First-principles data

compound, space group, case, experiment, method, remark, result
tetragonal Zn3CuHf4, P4/mmm, -, -, hybrid DFT (HSE06), -, calculated bandgap energy 0.0 eV
monoclinic BiSrO2Br (0 1 0) surface, P21/m, slab thickness = 4.2 Å, -, HSE12, -, E_vac − E_VBM 7.0 eV
orthorhombic In3Sr5, Fmmm, "substitutional Sn impurity at the In site (SnIn) (site 1 of 3), 1 out of 12", -, HISS, -, DOS within ~0.4 eV of EF 0.706 states/eV per atom
rhombohedral Mo2V3Nb2 (10-11) surface, R-3m, slab thickness = 7.5 Å, -, DFT (r2SCAN), -, mean NN distance 2.561 angstrom; slab thickness between the outermost nuclei 6.525 angstrom; minimum distance between any two atoms 2.486 angstrom
triclinic BiNiAsO5, P-1, -, -, DFT (PBEsol), -, maximum local spin moment 1.570 μ_B
orthorhombic Sn2Au3Mg8 (0 1 0) surface, Cmmm, slab thickness = 13.7 Å, -, TM, -, vacuum work function 4.4 eV
cubic antiperovskite Ca3GeO, Pm-3m, -, a = 4.728 Å (diffraction), DFT (r2SCAN), -, a 4.704 angstrom
orthorhombic Mg3SSe2 (1 0 0) surface, Immm, slab thickness = 7.6 Å, -, HSEsol, -, electron affinity 3.4 eV
triclinic RhAsP, P1, "neutral H interstitial defect (H_i), pure-element reservoirs, 36-atom supercell", -, DFT (r2SCAN), -, energy of formation 1.1 eV
In4GaP4As, I-4m2, "(100) surface, 8.2 Å film", -, PBEsol+D3, doubtful: it includes the strain energy of another functional's geometry, surface energy σ 0.8 J m-2
tetragonal Ag2ScY3 (1 0 1) surface, P4/mmm, slab thickness = 6.8 Å, -, DFT (LDA), doubtful: it includes the strain energy of another functional's geometry, surface energy σ 1.5 J m-2
rhombohedral SnGaRu2Sc4, R-3m, -, -, r²SCAN+SOC, -, DOS within ~0.4 eV of EF 0.474 states/eV per atom
hexagonal PbPdYb (10-10) surface, P-62m, slab thickness = 20.3 Å, -, DFT (PBEsol), -, surface energy σ 1.0 J m-2
inverse Heusler Mn2CoGa, F-43m, -, "band gap = 0 eV (metallic, no gap)", hybrid DFT (HSE06), -, calculated bandgap energy 0.0 eV
orthorhombic VCaO3 (1 0 0) surface, Pnma, slab thickness = 10.6 Å, -, r²SCAN+D3(BJ), doubtful: it includes the strain energy of another functional's geometry, surface energy σ 1.2 J m-2
triclinic Al2Rb2Se3S, P1, -, -, DFT (r2SCAN), -, lowest photon energy hν with α ≥ 10 μm⁻¹ 4.450 eV; spectral reflectance at 589 nm 12.31 %; n(589 nm) 2.081; 589 nm extinction coefficient 0.000; n(193 nm) 2.620; 193 nm extinction coefficient 1.506
cubic In2Mg6N, Fm-3m, "neutral In on the N site (InN), supercell of 72 atoms", -, hybrid DFT (HSE06), -, DOS within ~0.4 eV of EF 0.342 states/eV per atom
tetragonal NiSrGeN (1 0 0) surface, P4/nmm, slab thickness = 5.6 Å, -, hybrid DFT (HSE06), -, vacuum work function 3.2 eV
tetragonal Si2C, I-4m2, -, -, hybrid DFT (HSE06), -, DOS within ~0.4 eV of EF 0.068 states/eV per atom
hexagonal SnGe (0001) surface, P63/mmc, "d_slab = 14.1 Å, hydrogen termination", -, DFT (r2SCAN), -, E_surf with the bulk solid and H2 molecules as reference states 0.424 J m-2
trigonal InAgNi2, P-3m1, -, -, SG4, -, DOS within ~0.4 eV of EF 0.895 states/eV per atom
trigonal AuPdV2S4, P-3m1, "substitutional In impurity at the vanadium site (In_V), 1 out of 8", -, DFT (LDA), -, DOS within ~0.4 eV of EF 0.510 states/eV per atom; near-EF spin polarization -0.07 %; total spin moment ms of the cell 1.881 μ_B; maximum local spin moment 0.555 μ_B
cubic PtSbAs, P213, -, -, PET-MAD-S 1.6 (machine-learned potential), without LO-TO splitting, maximum zone-center phonon frequency (no LO-TO splitting) 240 cm⁻¹
orthorhombic GaIn4N5 (1 0 0) surface, Imm2, slab thickness = 3.4 Å, "Ga0.2In0.8N (alloy, P63mc): band gap = 0.98 eV (film, 10 K, photoluminescence)", HSEsol, -, calculated bandgap energy 2.1 eV
monoclinic Co4Rh2Ir (1 0 0) surface, C2/m, slab thickness = 8.5 Å, -, HSE12s, -, calculated bandgap energy 0.0 eV
Ba2Ti13O22, Cmce, -, -, HISS+SOC, -, calculated largest energy gap near the Fermi level 0.810 eV; calculated energy of the lowest unoccupied state relative to the highest occupied state 0.810 eV
orthorhombic MoKCsOF5, Imm2, -, -, hybrid DFT (HSE06), -, calculated bandgap energy 3.4 eV
hexagonal Ni2PdCo3, P-6m2, "neutral missing Co atom (VCo) (next to 6 Co, 3 Ni and 3 Pd), pure-element reservoirs, 54-atom supercell", -, r²SCAN+rVV10, doubtful: it includes the strain energy of another functional's geometry, energy of formation 1.7 eV
monoclinic In4S3Se3, Cm, "substitutional Br impurity at the Se site (BrSe) (site 2 of 3), 1 out of 9", -, DFT (r2SCAN), -, a 13.50 angstrom; lattice parameter b 4.142 angstrom; length of lattice vector c 11.46 angstrom; mean distance between the dopant and its 3 nearest neighbours 2.834 angstrom; ΔV_atom/V_atom 2.310 %
SnO2, Fd-3m, "(001) surface, 6.7 Å film", SnO2 (P42/mnm): electron affinity = 4.8 eV, LAK, -, electron affinity 4.8 eV
tetragonal NdSF (0 0 1) surface, P4/nmm, slab thickness = 6.8 Å, -, HISS, -, E_vac − E_VBM 7.5 eV
tetragonal RhWTi2 (1 1 0) surface, P4/mmm, slab thickness = 8.7 Å, -, HSE03, -, DOS within ~0.2 eV of EF 0.825 states/eV per atom